Calculations on mercury at the gallium position (Hg_Ga) (site 2 of 4) in Ga4B2P5Sb in P3m1 (1 in every 16 substituted) with DFT (PBE) yield a lattice parameter a of 3.743 Å, a lattice constant c of 18.87 Å, a ⟨d⟩ from the doped site to its 4 NNs of 2.453 Å and a change in average atomic volume of 1.035 %.
Calculations on cobalt at the nickel position (Co_Ni) in Zr3Ni3Sb4 in I-43d (1 in every 12 substituted) with DFT (r2SCAN) yield a lattice parameter a of 9.094 Å, a ⟨d⟩ from the doped site to its 8 NNs of 2.631 Å and a change in average atomic volume of 0.053 %.
With PBE+D3(BJ), we obtain for Cd2PCl in P3m1 a lattice parameter a of 4.316 Å and a lattice constant c of 6.850 Å.
With DFT (PBEsol), we obtain for LiCrF4 in P2/m a lattice parameter a of 4.656 Å, a unit cell dimension b of 2.972 Å, a lattice constant c of 4.668 Å, a density ρ of 3.479 g/cm^3, a mean nearest-neighbour (NN) spacing of 1.910 Å and a Li–neighbour distance averaged over the 6 closest atoms of 2.042 Å.
Calculations on BiSbSe2Te in Cm with r2SCAN+D3(BJ) yield a lattice parameter a of 7.236 Å, a unit cell dimension b of 12.53 Å and a lattice constant c of 10.15 Å.
With rev-vdW-DF2, we obtain for GeSb2Se2Te2 in R3m a lattice parameter a of 4.161 Å, a lattice constant c of 39.89 Å, a density ρ of 6.074 g/cm^3, a mean nearest-neighbour (NN) spacing of 2.878 Å and a mean layer spacing of 13.30 Å.
Calculations on CdHgS2 in Pmn2_1 with DFT (r2SCAN) yield a lattice parameter a of 4.189 Å, a unit cell dimension b of 7.230 Å, a lattice constant c of 6.820 Å, a density ρ of 6.063 g/cm^3, a mean nearest-neighbour (NN) spacing of 2.553 Å and a minimum interatomic distance of 2.549 Å.
Calculations on InAs (indium monoarsenide) with DFT (PBEsol) yield a lattice parameter a of 6.092 Å. Experimentally, it has a = 6.06 Å (cubic).
With DFT (PBE), we obtain for titanium at the zirconium position (Ti_Zr) (site 1 of 2) in Zr4WC5 in R-3m (1 in every 16 substituted) a lattice parameter a of 3.270 Å, a lattice constant c of 39.94 Å, a ⟨d⟩ from the doped site to its 6 NNs of 2.260 Å and a change in average atomic volume of -0.812 %.
With DFT (PBEsol), we obtain for phosphorus at the sulfur position (P_S) in pyrite-type copper disulphide (1 in every 16 substituted) a lattice parameter a of 5.718 Å, a mean dopant–nearest-neighbour distance of 2.058 Å and a change in average atomic volume of -0.130 %.
With DFT (PBEsol), we obtain for fluorine at the oxygen position (F_O) in CoNiO2 in R-3m (25% F-doped) (remark: not the ground state) a lattice parameter a of 2.866 Å, a lattice constant c of 15.97 Å, a ⟨d⟩ from the doped site to its 6 NNs of 2.297 Å and a change in average atomic volume of 7.322 %.
With DFT (PBEsol), we obtain for BeZn3O4 in I-42m a lattice parameter a of 4.373 Å and a lattice constant c of 8.624 Å.
Calculations on FeCoB in Pbcm with DFT (PBE) yield a lattice parameter a of 5.026 Å, a unit cell dimension b of 5.031 Å, a lattice constant c of 4.204 Å, a density ρ of 7.847 g/cm^3, a mean nearest-neighbour (NN) spacing of 2.132 Å and a minimum interatomic distance of 2.102 Å.
Calculations on zinc at the palladium position (Zn_Pd) in IrPdGe in P4/nmm (1 in every 8 substituted) with DFT (PBEsol) yield a lattice parameter a of 3.895 Å, a lattice constant c of 6.112 Å, a mean dopant–nearest-neighbour distance of 2.419 Å and a change in average atomic volume of 0.628 %.
Calculations on GaN (gallium mononitride) with DFT (PBEsol) yield a lattice parameter a of 3.182 Å and a lattice constant c of 5.185 Å. When it is measured, a = 3.189, c = 5.186 Å (wurtzite, single crystal, 5e+19 carriers per cm³, 298 K, high-pressure grown platelets).
With DFT (PBE), we obtain for Al3SbAs2 in P3m1 a lattice parameter a of 4.171 Å, a lattice constant c of 10.23 Å, a density ρ of 3.797 g/cm^3, a mean nearest-neighbour (NN) spacing of 2.515 Å and a minimum interatomic distance of 2.484 Å.
Calculations on Ge substituting for In in Zn3InGaO6 in R3m (1 in 4) with DFT (PBE) yield a lattice parameter a of 3.323 Å, a lattice constant c of 42.02 Å, a ⟨d⟩ from the doped site to its 6 NNs of 2.015 Å and a change in average atomic volume of -0.994 %.
With DFT (PBEsol), we obtain for barium at the potassium position (Ba_K) in KLiTa2O6 in R3 (1 in every 4 substituted) a lattice parameter a of 5.601 Å, a lattice constant c of 13.94 Å and a ⟨d⟩ from the doped site to its 12 NNs of 2.804 Å.
With DFT (PBEsol), we obtain for orthorhombic osmium diboride in Pmmn a lattice parameter a of 2.866 Å, a unit cell dimension b of 4.679 Å and a lattice constant c of 4.070 Å. As measured, it has a = 4.686, b = 2.873, c = 4.078 Å (orthorhombic OsB2 type, 300 K, Pmmn setting, powder XRD, on the paper's own axes).
With DFT (LDA), we obtain for tin at the antimony position (Sn_Sb) in Al2SbBi in R3m (1 in every 7 substituted) a lattice parameter a of 4.364 Å, a lattice constant c of 21.59 Å, a ⟨d⟩ from the doped site to its 4 NNs of 2.617 Å and a change in average atomic volume of 0.114 %.
With DFT (r2SCAN), we obtain for indium at the lead position (In_Pb) in Pb2ZrTiO6 (lead zirconate titanate 50/50) in P4mm (1 in every 6 substituted) a lattice parameter a of 5.632 Å, a lattice constant c of 4.343 Å, a ⟨d⟩ from the doped site to its 4 NNs of 2.288 Å and a change in average atomic volume of -0.079 %.
With DFT (PBE), we obtain for half-Heusler titanium nickel stannide a lattice parameter a of 5.949 Å. Experimentally, TiNiSn (F-43m) has a = 5.931 Å (half-Heusler, synchrotron powder XRD).
Calculations on selenium at the iodine position (Se_I) in wurtzite copper monoiodide in P6_3mc (1 in every 18 substituted) with DFT (PBE) yield a lattice parameter a of 4.264 Å, a lattice constant c of 7.029 Å, a ⟨d⟩ from the doped site to its 4 NNs of 2.351 Å and a change in average atomic volume of -1.472 %.
With DFT (PBEsol), we obtain for a freestanding sheet of Ga3Te2Se a lattice parameter a of 3.968 Å, a unit cell dimension b of 22.90 Å and a vertical distance between the top and bottom atoms of 5.503 Å.